Simulation summary

| Crystal | Symmetry | Case | Method | Remark | Result | measured |
|---|---|---|---|---|---|---|
| GeNi6Ti(111) | #123 | NSP calculation | r2SCAN meta-GGA | - | specific surface energy 2.39 J/m^2 | - |
| SeTa2 | #129 | - | vdW-DF-cx | - | average volume per atom 18.5 Å³/atom | volume 18.67 Å³/atom (diffraction) |
| Mo4NNi2(100) | #227 | NSP calculation | r2SCAN meta-GGA | - | specific surface energy 2.89 J/m^2 | - |
| ordered Sn0.25Ge0.75Te | #160 | - | r2SCAN+rVV10 | - | net spin moment 0.00 μB per atom | - |
| BN7Ti8 | #225 | NSP calculation | r2SCAN meta-GGA | - | average volume per atom 9.7 Å³/atom | - |
| CuS8Zr4 | #156 | - | r2SCAN meta-GGA | - | crystal density 4.04 g/cc; decomposition energy (negative if stable) 26 meV/atom; cohesive energy Ec 5.51 eV per atom; total density of states (TDOS) at EF 0.41 per eV per atom | - |
| BaPt2S3 | #92 | - | a calculation of effective masses (r2SCAN on HSE06's structure, without spin-orbit coupling) | - | absolute CBM offset between spin channels 0.00 eV; interband spacing to the next-higher band at the electron band edge 0.40 eV; smallest energy separation to the next band among states near the valence band maximum 0.04 eV; mh* along the lightest direction 1.06 mₑ; largest principal effective mass of holes 1.55 mₑ; depth of the highest opposite-spin valence state below the valence band maximum 0.00 eV | - |
| OsSb32Sm16Zn7 | #121 | - | r2SCAN+rVV10 | 4f moments left out; the magnetic order is undecided | net spin moment 0.00 μB per atom | - |